Formula	Symmetry	Case	lab value	Theory	Remark	Result
YGe2NbO8	I-4	-	-	SevenNet-l3i5 (machine-learned potential)	-	formation energy -2.28 eV/atom
SnGeSSe	No. 26	-2% biaxial strain in the (001) plane	-	optB88-vdW	-	direction-averaged hole mass m$_h$ (harmonic mean) 0.352 m_0; strain energy E$_s$ 5.212 meV atom⁻¹; average in-plane stress (σ$_{xx}$ + σ$_{yy}$)/2 (tensile > 0) -1.682 GPa
Pb2ZrTiO6	P4/mmm	on the lattice of Ba2ZrTiO6	-	DFT (LDA)	-	computed band gap E$_g$ 1.53 eV
TlLuTe2	R-3m	-	-	PET-OMat-S (machine-learned potential)	-	elastic stiffness coefficient c$_{44}$ 22.70 GPa; polycrystalline Poisson's ratio ν (Hill average) 0.253; polycrystalline longitudinal sound velocity 2.695 km/s; transverse sound velocity v$_t$ of the polycrystalline aggregate 1.549 km/s; elastic Debye temperature θ$_D$ 157.7 K
wurtzite magnesium monoxide	No. 186	+3% biaxial strain in the (11-20) plane	unstrained MgO (Fm-3m): band gap = 7.6 eV	SCAN	-	computed band gap E$_g$ 4.10 eV
Zn$_2$SeTe	No. 156	-	-	DFT-PBEsol	-	average volume per atom 25.2 Å3/atom
WIrO$_4$	No. 113	-	-	DFT-PBE	doubtful: it includes the strain energy of another functional's geometry	formation energy -1.31 eV/atom
In$_4$Ga$_4$P$_5$As$_3$	No. 8	-	-	HSE06@PBE	-	computed lowest direct band-gap energy E$_{dir}$ 0.905 eV
indium(II) telluride	-	2D sheet, -1% biaxial strain in its plane	-	DFT-PBE	-	strain energy E$_s$ 1.615 meV atom⁻¹; mean normal membrane stress (tension positive) -0.557 N/m
Sn$_2$GeSiO$_8$	No. 44	-3.6% biaxial strain in the (001) plane, other dimensions held	-	DFT-PBE	-	CBM effective mass 0.25 m_0
elemental magnesium	No. 225	-	Mg (P63/mmc): volume = 23.24 Å³/atom (diffraction)	SevenNet-l3i5 (machine-learned potential)	-	average volume per atom 23.0 Å3/atom
NbAlN$_2$	No. 164	+2.4% biaxial strain in the (0001) plane, other dimensions held	-	DFT-r2SCAN	without LO-TO splitting	highest Γ-point phonon frequency 675 cm⁻¹
NbRuCoNi	No. 47	-	-	DFT-r2SCAN	-	magnetization M 0.37 μB per atom
Ga2Al2NP3	Fmm2	-	-	DFT-PBE	-	volumetric mass density 3.478 g cm⁻³; mean nearest-neighbor separation 2.128 Å
Fe$_3$NiB$_4$	No. 31	+2.25% biaxial strain in the (100) plane, other dimensions held	-	DFT-PBEsol	-	magnetization M 0.31 μB per atom
Pb2SnTiS6	Pm	-	-	PET-MAD-S 1.6 (machine-learned potential)	doubtful: it includes the strain energy of another functional's geometry	energy relative to the Pmm2 phase -7.42 meV atom⁻¹